First-principles data

Q: What does rev-vdW-DF2 give for 2H-tungsten ditelluride (P6_3/mmc, #194)?
A: The bulk modulus is 41 GPa.

Task: estimate the r2SCAN meta-GGA result for Nb1 O6 Zr2 (P-3m1, #164) ((0001)-plane biaxial strain: +3.6%, cell clamped out of plane).
Answer: mean distance to the nearest neighbour 2.209 Å, shortest distance from Zr to its first shell of neighbours 2.235 Å and longest distance from Zr to its first shell of neighbours 2.261 Å

Task: estimate the DFT (PBE) result for As3 Co1 Ge3 (P2_1, #4).
Answer: volume 19.0 Å³/atom

Q: What does DFT (PBEsol) give for Al2 B1 N4 Sc1 (Pm, #6)?
A: The volume is 10.1 Å³/atom.

Q: What does r2SCAN meta-GGA give for rock salt zinc telluride (Fm-3m, #225)?
A: The volume is 23.6 Å³/atom.
Measurements on ZnTe (F-43m) find a volume of 28.22 Å³/atom (diffraction).

Task: estimate the PET-MAD-S 1.6 (machine-learned potential) result for Ge5 S2 Te3 (I4/mmm, #139) (remark: without LO-TO splitting).
Answer: highest zone-center phonon 221 cm-1

Task: estimate the RPBE result for Au4GaPb (R3).
Answer: calculated band gap 0.00 eV

Q: What does DFT (PBEsol) give for Ge1 Ru1 (P6_3/mmc, #194) (starting from the NiAs-type structure)?
A: The calculated band gap is 0.00 eV.
Measurements on Ge1 Ru1 (B20 cubic, P213) find a band gap of 0.15 eV (ceramic, electrical resistivity).

Q: What does DFT-LDA give for indium monosulfide (P-6m2, #187) ((0001) in-plane biaxial strain of -1.5%)?
A: The energy relative to the unstrained cell is 3.638 meV/atom and the mean in-plane stress, positive in tension is -1.595 GPa.

Task: estimate the PET-OMat-S (machine-learned potential) result for ZrMoN2 (P-3m1).
Answer: lowest optical phonon at the zone centre (negative if imaginary) 144.3 cm⁻¹

Q: What does DFT (PBEsol) give for Co2Ag3Cu11 (P3m1) (-2.4% uniaxial strain along [0001])?
A: The density of states within about 0.4 eV of the Fermi level is 0.480 states/eV per atom, the spin polarisation near the Fermi level is -37.38 % and the largest spin moment on one atom is 1.618 μB.

Task: estimate the HSE06 hybrid DFT result for Cu1 H2 O2 Rb1 (C2, #5).
Answer: calculated smallest direct gap 4.452 eV

Q: What does vdW-DF2 give for Co1 Ni1 Ru1 (P2_1/m, #11) ((100) in-plane biaxial strain of +1.5%)?
A: The magnetic moment is 0.55 μB/atom.

Q: What does DFT (PBEsol) give for Al1 In1 O6 Sc2 (P-6m2, #187) (constrained to the Sc2GaAlO6 lattice)?
A: The mean distance to the nearest neighbour is 1.944 Å and the mean distance from the In site to its 5 nearest neighbours is 1.981 Å.

Q: What does SCAN give for Ta1 W1 (Cmmm, #65)?
A: The calculated band gap is 0.00 eV.

Q: What does WC give for Ni7 Si4 (P-6m2, #187)?
A: The formation energy is -0.53 eV/atom.

Q: What does revPBE give for Co3 Cu4 Pt1 (P3m1, #156)?
A: The magnetic moment is 0.60 μB/atom.

Task: estimate the PBE+D3(BJ) result for Nb3 S8 Ta1 (P3m1, #156).
Answer: density 5.426 g/cm³, mean distance to the nearest neighbour 2.464 Å, lattice constant a 3.300 Å, lattice constant c 23.24 Å and mean distance from the S site to its 3 nearest neighbours 2.465 Å

Task: estimate the DFT (PBE) result for Cd9 Lu2 Sc1 (P-3m1, #164).
Answer: formation energy -0.19 eV/atom

Task: estimate the r2SCAN meta-GGA result for YScSi2O7 (C2) (C2 order with 100% unlike pairs).
Answer: calculated band gap 5.29 eV

Task: estimate the PET-OMAD-S (machine-learned potential) result for tetragonal lithium indium oxide ((001) in-plane biaxial strain of +2.4%).
Answer: volume 11.1 Å³/atom

Task: estimate the Tersoff (force field) result for Ge1 Si5 (I-4m2, #119).
Answer: volume 20.4 Å³/atom

Q: What does PET-OMAD-S+D3(BJ) (machine-learned potential) give for Bi1 Br2 Cu1 I2 (P2/m, #10)?
A: The lowest optical phonon at the zone centre (negative if imaginary) is -58.70 cm⁻¹.

Q: What does optB88-vdW give for Mo1 S8 Sn1 Zr2 (P3m1, #156)?
A: The formation energy is -1.17 eV/atom.

Task: estimate the LDA+U result for Ba1 Cu2 O2 (I4_1/amd, #141) ((100) in-plane biaxial strain of -3%).
Answer: electron effective mass 0.33 m_e

Task: estimate the DFT (PBEsol) result for C5 Si3 Ti2 (P3m1, #156) (-1% [0001] uniaxial strain) (remark: doubtful).
Answer: mean electronic relative permittivity 11.69 and long-wavelength refractive index (mean over directions) 3.420

Task: estimate the r2SCAN meta-GGA result for stishovite (silica) (P4_2/mnm, #136).
Answer: elastic constant C33 765.7 GPa, elastic constant C44 256.4 GPa, Poisson's ratio (Hill average) 0.207, longitudinal speed of sound in a polycrystal 11.95 km/s, transverse speed of sound in a polycrystal 7.267 km/s and elastic Debye temperature 1206 K
In experiments on SiO2 (P42/mnm), the C33 is 762 GPa (single crystal, Brillouin scattering), the C44 is 252 GPa (stishovite (rutile structure), 298 K), the Poisson's ratio is 0.204 (ultrasonic sound velocities), the longitudinal speed of sound is 11.771 km/s (stishovite, single crystal, 298 K, Hill average from single-crystal constants, Brillouin scattering), the transverse speed of sound is 6.898 km/s (stishovite, 298 K, ultrasonic pulse) and the Debye temperature is 1217 K (stishovite, 298 K, from elastic constants, from room-temperature elastic moduli).

Task: estimate the DFT (PBEsol) result for Al1 As1 Ga3 P3 (R3m, #160) ((0001) in-plane biaxial strain of +3%).
Answer: strain normal to the (0001) plane -1.346 %

Task: estimate the DFT (PBEsol) result for an ultrathin sheet of Hf4 S12 Sn1 V1.
Answer: magnetic moment 0.06 μB/atom

Q: What does DFT (PBEsol) give for Cd3 Ge3 Ni4 (P2/m, #10)?
A: The formation energy is -0.17 eV/atom.

Q: What does DFT-LDA give for Ge1 Pt2 Si1 (Pmc2_1, #26) (-1.5% [010] uniaxial strain)?
A: The lattice constant a is 3.639 Å, the lattice constant b is 11.74 Å, the lattice constant c is 5.672 Å, the density is 13.46 g/cm³, the mean distance to the nearest neighbour is 2.431 Å and the shortest distance from Si to its first shell of neighbours is 2.404 Å.

Q: What does DFT (PBE) give for Ba1 Mn2 O6 Sr1 (P-6m2, #187) (+2.4% [1-100] uniaxial strain) (remark: not the ground state)?
A: The largest spin moment on one atom is 2.723 μB, the energy relative to the unstrained cell is 2.458 meV/atom and the uniaxial stress, positive in tension is 2.522 GPa.